DFT results

HfTiN in Cmmm, #65, +3% biaxial strain in the (001) plane by rVV10 => density of states within about 0.2 eV of the Fermi level 0.467 states/eV per atom
LaTaO4 in P2/c, #13, +1% uniaxial strain along [001], other dimensions held by r2SCAN+rVV10 => calculated band gap 4.43 eV
MgB2TiO6 in R-3, #148 by MACE-MPA-0 (machine-learned potential) => elastic constant C44 61.92 GPa
SrIn2Ag in P4/mmm, #123, +1.5% uniaxial strain along [100] by DFT-r2SCAN => density of states within about 0.2 eV of the Fermi level 0.347 states/eV per atom, mean Fermi velocity 7.337 10⁵ m/s
BaCaHf2O6 in I-42m, on the lattice of SrCaHf2O6 by DFT-PBE => mean electron effective mass 1.17 m_e
MoSe2, nanosheet by PW91 => calculated band gap 1.58 eV
Ag4SbAs in P4mm, #99 by PET-MAD-S 1.6 (machine-learned potential) => formation energy 0.15 eV/atom
NaI in Fm-3m, #225 by PW91 => calculated smallest direct gap 3.579 eV; vs measured: band gap = 5.9 eV (rock salt, mostly low-temperature values)
Pb2HfTiO6 in P4mm, #99 by SevenNet-0 (machine-learned potential) (remark: without LO-TO splitting) => highest zone-center phonon frequency 737 cm-1
ZrSe2 in P-3m1, #164 by r2SCAN+rVV10 => volume 25.7 Å³/atom
Be3ZnO4 in Amm2, #38, +2.25% uniaxial strain along [010] by HSE06@PBE => calculated smallest direct gap 5.388 eV
La4Se3S2O2 in Amm2, #38, at 1 GPa by B3LYP => calculated band gap 2.44 eV
AuIn2Sb2 in P-1, #2 by PET-OMAD-S (machine-learned potential) => formation energy -0.05 eV/atom
Hf3ZrS8 in Pmm2, #25 by SevenNet-l3i5+D3(BJ) (machine-learned potential) => volume 20.2 Å³/atom
Hf3AuZn2 in P-3m1, #164 by DFT-PBEsol => lattice constant a 4.662 Å, lattice constant c 5.722 Å, density 13.31 g/cm³, mean distance to the nearest neighbour 2.835 Å, shortest distance from Au to its first shell of neighbours 2.861 Å, longest distance from Au to its first shell of neighbours 2.870 Å
InSbPAs in Pmm2, #25 by DFT-PBE (remark: doubtful: it relaxed to a cell whose proportions differ from the given one's by over 8%) => calculated band gap 0.00 eV
InGaAsSb in Pm, #6 by SCAN (remark: doubtful: it includes the strain energy of another functional's geometry) => formation energy -0.22 eV/atom
Zn4SSe3 in Cm by revPBE (remark: doubtful: it includes the strain energy of another functional's geometry) => formation energy -0.63 eV/atom
GaB3N3As in Cm, #8 by PBE+D3(BJ) => density 3.789 g/cm³, mean distance to the nearest neighbour 1.567 Å, lattice constant a 14.01 Å, lattice constant b 2.842 Å, lattice constant c 5.090 Å, β of the conventional cell 108.7 °
GaTe, nanosheet by DFT (LDA) => ionization energy 5.38 eV
MoS2, nanosheet, +0.75% uniaxial strain along a shortest lattice vector by non-SCC DFTB+LJ (tight binding) (remark: without LO-TO splitting) => highest zone-center phonon frequency 725 cm-1
TaReS4, nanosheet by DFT-PBEsol => ionization energy 5.74 eV
Rb2WF4Cl2 in P4/mmm, #123 by PET-MAD-S 1.6 (machine-learned potential) (remark: doubtful: it relaxed to a cell whose proportions differ from the given one's by over 8%) => lowest optical phonon at the zone centre (negative if imaginary) 37.54 cm⁻¹
Ge8STe7 in Pmmm by optB88-vdW => volume 27.4 Å³/atom
ScAlO3 in R3c, #161, -1.5% biaxial strain in the (0001) plane by rigid-ion Morse (force field) (remark: without LO-TO splitting) => highest zone-center phonon frequency 846 cm-1
Ti2N2O in Cmc2_1, #36, +0.5% uniaxial strain along [100] by DFT (LDA) => energy relative to the unstrained cell 0.134 meV/atom, uniaxial stress, positive in tension 0.535 GPa
FeNi4 in C2/m, #12, +1.6% uniaxial strain along [100] by CHGNet 0.3.0 (machine-learned potential) => energy relative to the unstrained cell 1.194 meV/atom, uniaxial stress, positive in tension 2.319 GPa
In4Ga2P3Sb3 in Cm, #8, +1.6% biaxial strain in the (001) plane by LAK => volume 30.1 Å³/atom
Al2GaN3 in P3m1 by HSEsol => calculated smallest direct gap 4.400 eV; vs measured: Al2GaN3 (alloy, P63mc): band gap = 4.87 eV (film, optical transmittance and reflectance)
Be3Al in P-6m2, #187 by DFT-PBEsol => formation energy 0.34 eV/atom
WMoS2Se2 in P3m1, #156 by PBE+D3(BJ) => lattice constant a 3.214 Å, lattice constant c 24.85 Å, density 7.497 g/cm³, mean distance to the nearest neighbour 2.459 Å, shortest distance from Mo to its first shell of neighbours 2.405 Å, longest distance from Mo to its first shell of neighbours 2.523 Å
O3-KCrS2, spins ferromagnetic by PBEsol+U => largest spin moment on one atom 3.130 μB; vs measured: KCrS2 (R-3m): ordered moment = 3.04 μB (powder, for Cr, neutron diffraction)